Simulation summary

Compound  Space group  System  Functional  Calculated band gap [eV]  observed
magnesium tin oxide MgSn3O4  P4mm  -  HSE06@PBE  1.7  -
MoSSe  P-3m1  -  PBE+D3(BJ)  0.6  MoSSe (Janus 1H monolayer, P3m1): optical gap = 1.75 eV (monolayer, 77 K, photoluminescence)
HfO6Si2  C222  -  DFT-HSE06  6.7  -
ε-Ag3Sn  Pmmn  +2.4% biaxial strain in the (010) plane  PW91  0.0  unstrained Ag3Sn (Pmmn): band gap = 0 eV (a metal, no gap)